Computed values

According to r2SCAN+rVV10, C$_{9}$H$_{8}$O$_{4}$ [P$\bar{1}$, #2] has a volume of 9.4 Å³/atom. Experimentally, it has a volume of 10.05 Å³/atom (150 K, diffraction).
According to DFT (r2SCAN), Pt$_{3}$Nd$_{7}$ [P6$_{3}$mc, #186] has an ε$_{2}$ at 0.5 eV excluding the intraband (Drude) term of 102, an ε$_{2}$ at 0.75 eV excluding the intraband (Drude) term of 57, an ε$_{2}$ at 1 eV excluding the intraband (Drude) term of 44, an ε$_{2}$ at 1.25 eV excluding the intraband (Drude) term of 33, an ε$_{2}$ at 1.5 eV excluding the intraband (Drude) term of 27 and an ε$_{2}$ at 2 eV excluding the intraband (Drude) term of 18.
According to DFT (r2SCAN), Zn$_{2}$PtSr [Pnma, #62] has a spectral reflectance R(λ) at 450 nm of 45 %, a spectral reflectance R(λ) at 550 nm of 51 %, a spectral reflectance R(λ) at 633 nm of 56 % and a spectral reflectance R(λ) at 650 nm of 56 %.
According to r2SCAN+rVV10, Mg2SnBi [P1, No. 1] has a DOS at the Fermi level of 0.053 per eV per atom.
According to DFT (r2SCAN), CoFeTi$_{2}$ [P4/mmm, #123] has a real part of the dielectric constant at a wavelength of 633 nm of 7.6 and an imaginary dielectric function ε$_{2}$(633 nm) of 25.
At the DFT (r2SCAN) level, Al$_{2}$Ni$_{3}$Fe$_{3}$ [Pmmm, #47] shows a net magnetic moment μ of 1.19 μB per atom.
At the r2SCAN+rVV10 level, BaSb2Te4 [Cmcm] shows a Pugh's ratio B/G of 2.51, a longitudinal elastic wave velocity (v$_{l}$) of 3.25 km/s, a S-wave velocity V$_{S}$ of 1.66 km/s, a v$_{m}$ of 1.86 km/s, a Θ$_{D}$ of 168 K and a lower limit of lattice thermal conductivity of 0.34 W/(m·K).
According to DFT (r2SCAN), AlGa$_{2}$BiS$_{6}$ [C2/c, #15] has an energy separation between the two highest valence bands of 0.00 eV.
According to DFT (r2SCAN), WFe4Zn [F-43m] has an orbital-resolved DOS at E$_{F}$ for W 5d (eV⁻¹ per W atom) of 0.60, an orbital-resolved DOS at E$_{F}$ for Fe 3d (eV⁻¹ per Fe atom) of 0.55 and an orbital-resolved DOS at E$_{F}$ for Zn 3d (eV⁻¹ per Zn atom) of 0.014.
According to r2SCAN+rVV10, Cs$_{4}$AsF [C2/c, #15] has a mean Cs Bader volume of 45.2 Å3, a mean As Bader volume of 59.5 Å3 and a mean F Bader volume of 19.4 Å3.
According to DFT (r2SCAN), Nb$_{3}$O [R$\bar{3}$c, #167] has a Nb–O nearest-neighbor distance of 2.17 Å.
According to r2SCAN shifted to the HSE06 gap + spin-orbit coupling, PoF4 [I41/amd] has a n$_{o}$(589 nm) of 1.91 and a c-axis refractive index at 589 nm of 1.86.
According to DFT (r2SCAN), Ag$_{5}$BF$_{8}$ [I$\bar{4}$, #82] has a theoretical density of 5.68 g/cm^3.
According to r2SCAN shifted to the HSE06 gap, cubic struvite analogue CsMgAsO$_{4}$·6H$_{2}$O has a threshold energy for direct absorption of 10 per micrometer of 7.41 eV, a 589 nm absorption coefficient due to k-conserving transitions of 0.00 per μm and a theoretical maximum power conversion efficiency of a 0.5 μm thick solar cell from direct absorption of 0.0 %.
At the r2SCAN+U+rVV10 level, WCs$_{2}$OCl$_{5}$ [I4mm, #107] shows a W–O nearest-neighbor distance of 1.71 Å, a W–Cl nearest-neighbor distance of 2.41 Å and a Cs–Cl nearest-neighbor distance of 3.56 Å.
At the DFT (r2SCAN) level, Sc2PdCuGa4 [Amm2] shows an orbital-resolved DOS at E$_{F}$ for Sc 3d (eV⁻¹ per Sc atom) of 0.62, an orbital-resolved DOS at E$_{F}$ for Pd 4d (eV⁻¹ per Pd atom) of 0.10, an orbital-resolved DOS at E$_{F}$ for Cu 3d (eV⁻¹ per Cu atom) of 0.079, an orbital-resolved DOS at E$_{F}$ for Ga 4s (eV⁻¹ per Ga atom) of 0.018 and an orbital-resolved DOS at E$_{F}$ for Ga 4p (eV⁻¹ per Ga atom) of 0.17.
At the r2SCAN+U level, Mg14NiMnO16 [P4/mmm, No. 123] shows a volume of 9.4 Å³/atom.
At the DFT (r2SCAN) level, Mn$_{2}$Ce$_{2}$C$_{3}$ [C2/m, #12] shows a 5d-projected electron count per Ce site in the occupied bands of 2.3, a 4f-projected electron count per Ce site in the occupied bands of 1.0, a normalized first moment of the occupied Ce 4f projected density of states about E$_{F}$ of -0.85 eV, a 3d-projected electron count per Mn site in the occupied bands of 5.7, a normalized first moment of the occupied Mn 3d projected density of states about E$_{F}$ of -2.75 eV and a 2p-projected electron count per C site in the occupied bands of 3.1.
According to r2SCAN+rVV10, germane [P2$_{1}$2$_{1}$2$_{1}$, #19] has an electron effective mass of 0.52 m0.
At the r2SCAN+rVV10 level, Ba$_{2}$SiTe$_{4}$ [P2$_{1}$/m, #11] shows a Te 5p-band center vs. VBM (occupied states) of -1.86 eV.
According to DFT (r2SCAN), Sn$_{5}$Rh$_{6}$B$_{2}$ [P$\bar{6}$2m, #189] has a resistivity–mean free path product along the worst axis of 25.0 ×10⁻¹⁶ Ω m².
According to r2SCAN+rVV10, Bi$_{2}$MgSr [P4/nmm, #129] has an absolute value of eQV_zz/h at the magnesium nucleus of 0.329 MHz and a highest NQR transition frequency for Mg of 0.099 MHz.
At the r2SCAN+U level, Li3Mn3TiO8 [P-1] shows a formation energy from the elements of -2.34 eV atom⁻¹.
At the r2SCAN shifted to the HSE06 gap level, Cs2GeW3O12 [C2] shows a static index of refraction (electronic only) of 2.08, an ε$_{∞}$ of 4.33, a refractive index at 589 nm of 2.15, a birefringence Δn at long wavelengths of 0.079, a birefringence (λ = 589 nm) of 0.088 and an Abbe number V$_{d}$ of 23.